Simulation summary

Formula; Symmetry; System; Theory; Remark; Result; experimental value
titanium orthosilicate; Cmmm, #65; (0 1 0) surface plane, 9.6-Å-thick slab; rigid-ion Morse (force field); -; E_surf 1.78 J m⁻²; -
SnPbSe2; P4/mmm, #123; -; DFT-r2SCAN; -; "mass per unit volume 7.077 g cm⁻³; nearest-neighbor distance averaged over all atoms 3.049 Å; mean interatomic distance between lead and its 6 nearest neighbouring atoms 3.050 Å; mean interatomic distance between tin and its 6 nearest neighbouring atoms 3.050 Å"; -
W2S3Se; Pm; sheet, 2 layers; DFT (LDA); doubtful; electron affinity (EA) 3.92 eV; -
Sn3GeSi8; P1, #1; -; DFT-PBEsol; doubtful: the gap is so narrow that the bands may be inverted; hole conductivity effective mass (directional harmonic mean) 0.148 mₑ; -
cadmium chloride; R-3m, #166; 2D slab, 1-layer slab; r²SCAN+D3(BJ); -; calculated E_g^dir 4.604 eV; bulk CdCl2 (R-3m): band gap 6.4 eV (single crystal, near-normal-incidence reflectance)
CdInAlO4; R3m; (11-20) surface, 5.0 Å film; DFT-HSE06; -; electron affinity (EA) 4.29 eV; -
WSSe; -; neutral S vacancy in a sheet, 36-atom cell; DFT-PBEsol; doubtful; IP 5.08 eV; -
Zr2TiMoSi8; P2, #3; -; DFT-r2SCAN; -; density of electronic states g(E) within roughly 0.4 eV on either side of the Fermi level 0.309 states/eV per atom; -
Fe2PtNi; Pmmm; (110) surface, 6.4 Å film; WC; -; work function Φ 4.87 eV; -
ordered Na0.25Li0.75NbN2; R-3m, #166; -; DFT-PBEsol; -; "mass per unit volume 5.125 g cm⁻³; nearest-neighbor distance averaged over all atoms 2.145 Å; lattice parameter a 6.160 Å; unit-cell parameter c 15.61 Å; mean interatomic distance between sodium and its 6 nearest neighbouring atoms 2.338 Å; mean interatomic distance between lithium and its 6 nearest neighbouring atoms 2.323 Å"; -
sulvanite-type copper tantalum sulfide; -; neutral copper antisite on the tantalum site (Cu_Ta), 32 atoms per supercell, pure elements as reference; DFT-PBE; -; ΔE_f 4.82 eV; -
ordered GeS0.5Se0.25Te0.25; Cm, #8; 2D slab, 2-layer stack; DFT (LDA); doubtful; electron affinity (EA) 4.09 eV; -
beta-silicon nitride; -; substitutional sulfur on the nitrogen site (S_N) (site 2 of 2), substituted fraction x = 1/16; DFT-PBEsol; -; "net spin magnetization integrated over the cell 1 μB; largest local magnetic moment (spin contribution) 0.094 μB"; -
GeSb2Se4; R3m; -; rev-vdW-DF2; doubtful: the gap is so narrow that the bands may be inverted; electron effective mass 0.15 mₑ; -
Ag3Au5Zn8; Pm-3m; -; PW91; doubtful; density of electronic states g(E) within roughly 0.4 eV on either side of the Fermi level 0.234 states/eV per atom; -
lead telluride; Fm-3m, #225; (1 1 0) surface plane, 9.0-Å-thick slab; DFT (LDA); -; "nearest-neighbor distance averaged over all atoms 3.011 Å; extent of the slab's atomic coordinates along the surface normal 6.999 Å; smallest interatomic separation 3.005 Å"; -
IrCu6Al; P4/mmm, #123; substitutional nickel on the iridium site (Ni_Ir), substituted fraction x = 1/4; DFT-PBE; -; ΔE_sub -0.21 eV; -
Ta2NbC3; Immm, #71; -; DFT-PBEsol; without LO-TO splitting; highest phonon wavenumber at q = 0 (without LO–TO splitting) 644 cm⁻¹; -
Co2HfSi2; I4/mmm, #139; neutral vacancy on the silicon sublattice (V_Si), 25-atom supercell, -1.5% in-plane biaxial strain, (001)-oriented in the ordered crystal's frame, pure-element reservoirs; SevenNet-0 (machine-learned potential); -; ΔE_f 2.75 eV; -
Sn2GeSe6; C2/m, #12; -; r²SCAN+D3(BJ); -; mean atomic volume 25.3 Å³ per atom; -
ordered In0.625Sc0.375N; Cmm2, #35; substitutional zinc on the indium site (Zn_In) (site 3 of 4), 10% Zn doping; DFT-PBEsol; doubtful; "net spin magnetization integrated over the cell 0.331 μB; largest local magnetic moment (spin contribution) 0.071 μB"; -
ordered NiCl1.5Br0.5; C2/m, #12; 2D slab, 1-layer slab; DFT (LDA); -; magnetization M 0.67 μB/atom; -
zirconium carbosulfide MAX phase; -; substitutional phosphorus on the carbon site (P_C), substituted fraction x = 1/8; DFT (LDA); -; density of electronic states g(E) within roughly 0.4 eV on either side of the Fermi level 0.257 states/eV per atom; -
CaH2O2; -; substitutional fluorine on the oxygen site (F_O) in a sheet, 12.5% F doping; WC; -; electron affinity (EA) 1.08 eV; -